When a nanosheet of Ti2SSe3 is calculated with PW91, the conduction band minimum below the vacuum level is 5.7 eV.
We ran PET-OMat-S (machine-learned potential) on NbWTi2O8 (Pm) (ε_biax = -1.5% in the (001) plane) and found that its total energy per atom referenced to zero strain is 3.794 meV/atom and its average in-plane stress (tensile positive) is -3.413 GPa.
We ran r²SCAN on CuSnF6 (R-3) and found that its density of electronic states g(E) within roughly 0.2 eV on either side of the Fermi level is 0.534 states/eV per atom, its near-EF spin polarization is -100 % and its maximum atom-resolved spin moment is 0.813 μ_B.
When Sc3In2N5 (R-3m) is calculated with GGA-PBEsol (remark: doubtful: the differences between the cells may be largely numerical noise or rounding), the harmonic mean of the directional hole effective masses is 0.399 m_e.
When Cd3SSeTe (P3m1) is calculated with Stillinger-Weber (force field), the atomic volume is 29 Å3/atom.
When h-BN (P63/mmc) (+1.6% uniaxial strain along [11-20], other dimensions held) is calculated with GGA-PBEsol, the CBM effective mass is 0.51 m_e.
When GaN (P6_3/mmc) is calculated with GW (G0W0@PBE), the calculated direct band gap is 2.717 eV. Experiment gives GaN (2H, P63mc) a band gap of 3.4 eV.
When TiBiFe2O6 (R3) (pressurized to 3 GPa) is calculated with GGA-PBEsol (remark: not the ground state), the atomic volume is 11 Å3/atom.
When AuAlSbCl (R3m) (pressurized to 1.5 GPa) is calculated with GGA-PBE (remark: doubtful), the lattice constant c is 20.35 angstrom.
When AgSb2AlSe5 (P3m1) is calculated with r²SCAN+rVV10, the atomic volume is 24 Å3/atom.
When VMnZn6 (P4/mmm) (ε_biax = -0.8% in the (001) plane) is calculated with AM05 (remark: doubtful), the density of electronic states g(E) within roughly 0.2 eV on either side of the Fermi level is 0.415 states/eV per atom, the near-EF spin polarization is -1.85 % and the maximum atom-resolved spin moment is 2.451 μ_B.
When SnSiO4 (F-43m) is calculated with r²SCAN+D3(BJ)-ATM (remark: doubtful), the harmonic mean of the directional hole effective masses is 2.582 m_e.
When α-NiS (P6_3/mmc) is calculated with GGA-PBEsol, the atomic volume is 13 Å3/atom. Measurements on it find a volume of 13.60 Å³/atom (diffraction).
We ran r²SCAN on RbAgCrF6 (Imma) and found that its net magnetic moment μ is 0.3 μ_B/atom.
When ZrSiC2 (P3m1) (ε_biax = +1.6% in the (0001) plane) is calculated with PET-OMat-S (machine-learned potential), the atomic volume is 14 Å3/atom.
When Na2ClI (R-3m) is calculated with DFT-LDA, the lowest zone-center optical phonon frequency (negative if imaginary) is 85.48 cm^-1.
We ran GGA-PBE on TiMo3N2 (Imm2) (+2% biaxial strain parallel to (001), zero out-of-plane strain) and found that its ⟨dNN⟩ is 2.085 angstrom, its shortest Mo–neighbor distance in the first coordination shell is 2.086 angstrom and its d_max from Mo to its first coordination shell is 2.181 angstrom.
When Ni3Si (Pm-3m) (+2% biaxial strain in the (001) plane, other dimensions held) is calculated with WC, the ⟨vF⟩ is 1.645 10⁵ m/s.
We ran GGA-PBE on Ca2Mg3Si (R-3m) and found that its density of electronic states g(E) within roughly 0.2 eV on either side of the Fermi level is 0.669 states/eV per atom.
When Fe6CoPt (P4/mmm) (+1% biaxial strain in the (001) plane) is calculated with GGA-PBEsol, the a-axis lattice constant is 4.086 angstrom, the lattice constant c is 5.682 angstrom, the ρ is 10.31 g/cm3, the ⟨dNN⟩ is 2.468 angstrom, the shortest Fe–neighbor distance in the first coordination shell is 2.447 angstrom and the d_max from Fe to its first coordination shell is 2.989 angstrom.
When InGaAs2 (Fdd2) is calculated with MACE-MPA-0 (machine-learned potential), the atomic volume is 27 Å3/atom.
We ran LAK on PdSnSb2 (R3m) (remark: doubtful: it includes the strain energy of another functional's geometry) and found that its E_f is 0.0 eV/atom.
When KCuTeN2 (P-4m2) is calculated with PET-OMat-S (machine-learned potential), the atomic volume is 20 Å3/atom.
When BiSbS3 (P3m1) (on the lattice of MoSbS3) is calculated with rev-vdW-DF2, the ⟨dNN⟩ is 2.655 angstrom and the average Bi-site bond length (4 nearest neighbors) is 2.698 angstrom.
We ran revPBE on InGaO3 (R3c) (ε_biax = +1.6% in the (0001) plane) and found that its total energy per atom referenced to zero strain is 6.266 meV/atom and its average in-plane stress (tensile positive) is 5.114 GPa.
When TaOS (Pmn2_1) is calculated with r²SCAN, the density of electronic states g(E) within roughly 0.2 eV on either side of the Fermi level is 0.477 states/eV per atom.
We ran revPBE on CuCo2O4 (R3m) (uniaxial [0001] strain of +3%) and found that its density of electronic states g(E) within roughly 0.4 eV on either side of the Fermi level is 0.642 states/eV per atom, its near-EF spin polarization is -2.83 % and its maximum atom-resolved spin moment is 2.392 μ_B.
When Cs2TiWCl6 (P-3m1) is calculated with PET-MAD-S 1.6 (machine-learned potential) (remark: without LO-TO splitting), the highest-frequency Γ mode without LO–TO splitting is 289 cm^-1.
We ran GGA-PBE on Hf3TiN2 (Amm2) and found that its density of electronic states g(E) within roughly 0.2 eV on either side of the Fermi level is 0.438 states/eV per atom.
We ran PBE+D3(BJ) on HfZrV2S8 (P2/m) (+2.25% shear strain between [010] and [100]) and found that its ⟨dNN⟩ is 2.408 angstrom, its shortest V–neighbor distance in the first coordination shell is 2.383 angstrom and its d_max from V to its first coordination shell is 2.400 angstrom.
We ran GGA-PBE on InBN2 (R3m) and found that its lowest zone-center optical phonon frequency (negative if imaginary) is 104.8 cm^-1.
When ZnSnO3 (R3c) is calculated with r²SCAN, the static relative permittivity is 16.